First-principles data

ordered LaSi0.25Ge0.75 (Cm) was studied in HSE06, where its volume equals 27 Å³/atom.
Within PBEsol, MoNi7 (P-6m2) (-1% biaxial strain in the (0001) plane) is found to have a volume of 11 Å³/atom.
Within r2SCAN, CaYCu2Ga4 (Amm2) is found to have a volume of 18 Å³/atom.
Within r2SCAN, Mn3Ni2 (P4/mmm) (remark: doubtful: it relaxed to a cell whose proportions differ from the given one's by over 8%) is found to have a volume of 12 Å³/atom.
Within r²SCAN+D3(BJ), SeOH2 (Pca21) is found to have a volume of 12 Å³/atom.
Within MACE-MPA-0 (machine-learned potential), YZnSn (P63/mmc) is found to have a volume of 23 Å³/atom.
Ti5NbNi6 (Immm) was studied in HSE06, where its volume equals 13 Å³/atom.
Al2NbVO8 (Pmma) (-1.2% biaxial strain in the (001) plane) was studied in PBEsol, where its volume equals 12 Å³/atom.
Within r2SCAN, SrWF6 (Fm-3m) (input cell with Fm-3m symmetry) is found to have a volume of 21 Å³/atom.
UPt2Si2 (I4/mmm) was studied in PBEsol, where its volume equals 16 Å³/atom. As measured, UPt2Si2 (P4/nmm) has a volume of 17.07 Å³/atom (diffraction).
TlSbTe2 (R-3m) (at 1.5 GPa) was studied in PBEsol, where its volume equals 31 Å³/atom. Experimentally, TlSbTe2 (R-3m) at ambient pressure has a volume of 32.93 Å³/atom (diffraction).
Within PET-OMat-S (machine-learned potential), neptunium monotelluride (Fm-3m) is found to have a volume of 30 Å³/atom.
PdCoNi2B4 (Pm) was studied in PET-OMat-S (machine-learned potential), where its volume equals 9 Å³/atom.
Within r²SCAN+D3(BJ), InB3N2As2 (Pmm2) is found to have a volume of 15 Å³/atom.
Zn3CdBi (P21/m) was studied in BEEF-vdW, where its volume equals 21 Å³/atom.
Within PET-OMat-S (machine-learned potential), AgRhSi2 (P21/m) is found to have a volume of 16 Å³/atom.
ScPtAuCu (Pmmm) (+1.5% isotropic strain within the (001) plane) was studied in PBEsol, where its volume equals 16 Å³/atom.
Ti2PdNi3Al2 (P3m1) was studied in EAM (force field), where its volume equals 16 Å³/atom.
Ni2InSn3 (Pn-3m) was studied in PBEsol, where its volume equals 20 Å³/atom.
Hg3Zn5S6Te2 (P3m1) was studied in PET-OMAD-S (machine-learned potential), where its volume equals 24 Å³/atom.
Within BEEF-vdW, V3Fe (Pm-3n) is found to have a volume of 13 Å³/atom.
Within PBEsol, Zr4MnPd3 (P4/mmm) is found to have a volume of 17 Å³/atom.
Within PET-OMat-S (machine-learned potential), Co2Ag3Al3 (P4/mmm) is found to have a volume of 15 Å³/atom.
Within PET-OMat-S (machine-learned potential), Pb2Ge3 (R3m) is found to have a volume of 31 Å³/atom.